First-principles data

When HfSi₄TaZr₂ (No. 25) is calculated with PET-OMat-S (machine-learned potential) (remark: without LO-TO splitting), the top optical phonon is 372 cm-1.

When Pb2SSe (R-3m) is calculated with RPBE (remark: without LO-TO splitting), the top optical phonon is 181 cm-1.

When a sheet of BiInBr6 (+2.4% biaxial strain in its plane) is calculated with DFT-PBEsol (remark: without LO-TO splitting), the top optical phonon is 197 cm-1.

When AgAuSn₃ (No. 5) is calculated with WC (remark: without LO-TO splitting), the top optical phonon is 167 cm-1.

When cesium calcium hydride (No. 221) (biaxial ε∥ = -1%, (111) plane) is calculated with DFT (LDA) (remark: without LO-TO splitting), the top optical phonon is 1135 cm-1.

When tetragonal hafnia (biaxial ε∥ = -3.6%, (100) plane) is calculated with PET-MAD-S 1.6 (machine-learned potential) (remark: without LO-TO splitting), the top optical phonon is 717 cm-1. As measured, unstrained HfO2 (P21/c) has a highest zone-centre phonon of 773 cm⁻¹ (Raman scattering).

We ran DFT-PBE on AlBi₂Ga (No. 115) (shear strain of +4.5% between the [100] and [001] directions) (remark: without LO-TO splitting) and found that its top optical phonon is 272 cm-1.

When BiO₆ScSr₂ (No. 15) is calculated with DFT-PBEsol (remark: without LO-TO splitting), the top optical phonon is 694 cm-1.

When MoSTe (No. 160) (at 2 gigapascals) is calculated with PBE+D3(BJ) (remark: without LO-TO splitting), the top optical phonon is 420 cm-1.

We ran PET-OMAD-S (machine-learned potential) on Nb₂P₃Ta (No. 43) (remark: without LO-TO splitting) and found that its top optical phonon is 395 cm-1.

When C₄Hf₃Nb (No. 221) is calculated with DFT-PBEsol (remark: without LO-TO splitting), the top optical phonon is 597 cm-1.

When Mg5In3 (P3m1) is calculated with PET-OMat-S (machine-learned potential) (remark: without LO-TO splitting), the top optical phonon is 238 cm-1.

We ran DFT-PBEsol on a nanosheet of BiSbSeTe₂ (remark: without LO-TO splitting) and found that its top optical phonon is 179 cm-1.

When CaF₄Sr (No. 129) is calculated with PET-MAD-S 1.6 (machine-learned potential) (remark: without LO-TO splitting), the top optical phonon is 408 cm-1.

We ran PET-MAD-S 1.6+D3(BJ) (machine-learned potential) on YPtBi (F-43m) (-2% uniaxial strain along [111]) (remark: without LO-TO splitting) and found that its top optical phonon is 167 cm-1.

When Cl₄GePb (No. 166) is calculated with PET-OMat-S (machine-learned potential) (remark: without LO-TO splitting), the top optical phonon is 181 cm-1.

When AsClGaLi (No. 24) (biaxial ε∥ = +2%, (010) plane) is calculated with DFT-PBE (remark: without LO-TO splitting), the top optical phonon is 315 cm-1.

When Au₂Pb (No. 227) (biaxial ε∥ = +1.2%, (110) plane) is calculated with DFT-PBEsol (remark: without LO-TO splitting), the top optical phonon is 181 cm-1.

We ran DFT-PBEsol on Ag₂Li (No. 164) (remark: without LO-TO splitting) and found that its top optical phonon is 358 cm-1.

We ran DFT-PBE on O₅SbTa (No. 107) (remark: without LO-TO splitting) and found that its top optical phonon is 944 cm-1.

When InGaNAs (P3m1) is calculated with optB88-vdW (remark: without LO-TO splitting), the top optical phonon is 565 cm-1.

When ZrNbGe2S8 (Immm) is calculated with MACE-MPA-0 (machine-learned potential) (remark: without LO-TO splitting), the top optical phonon is 341 cm-1.

We ran DFT (LDA) on zirconium orthosilicate (No. 216) (remark: without LO-TO splitting) and found that its top optical phonon is 1068 cm-1. In the lab, ZrSiO4 (zircon, tetragonal, I41/amd) shows a highest zone-centre phonon of 1008 cm⁻¹ (Raman spectroscopy).

When F₄InRu (No. 215) is calculated with MACE-MPA-0 (machine-learned potential) (remark: without LO-TO splitting), the top optical phonon is 417 cm-1.

When BiSe₄Ta (No. 141) is calculated with PET-MAD-S 1.6 (machine-learned potential) (remark: without LO-TO splitting), the top optical phonon is 275 cm-1.

When Al₅PtRh₄ (No. 83) is calculated with PET-OMat-S (machine-learned potential) (remark: without LO-TO splitting), the top optical phonon is 345 cm-1.

We ran DFT-PBEsol on a nanosheet of PtSe (lattice parameters set to PtTe values) (remark: without LO-TO splitting) and found that its top optical phonon is 198 cm-1.

We ran DFT (LDA) on AlGa₃ (No. 139) (at 8 gigapascals) (remark: without LO-TO splitting) and found that its top optical phonon is 246 cm-1.

We ran DFT-PBEsol on hexagonal diamond silicon (biaxial ε∥ = +1.5%, (0001) plane) (remark: without LO-TO splitting) and found that its top optical phonon is 496 cm-1. Experimentally, unstrained Si (4-layer polytype, P63/mmc) has a highest zone-centre phonon of 516 cm⁻¹ (powder, Raman at room temperature).

We ran DFT-PBEsol on Mg₃O₄Zn (No. 65) (remark: without LO-TO splitting) and found that its top optical phonon is 557 cm-1.

We ran SevenNet-l3i5 (machine-learned potential) on ClGd₂I₂N (No. 115) (remark: without LO-TO splitting) and found that its top optical phonon is 276 cm-1.

We ran PET-OMAD-S+D3(BJ) (machine-learned potential) on W2S3Se (Pmm2) (remark: without LO-TO splitting) and found that its top optical phonon is 429 cm-1.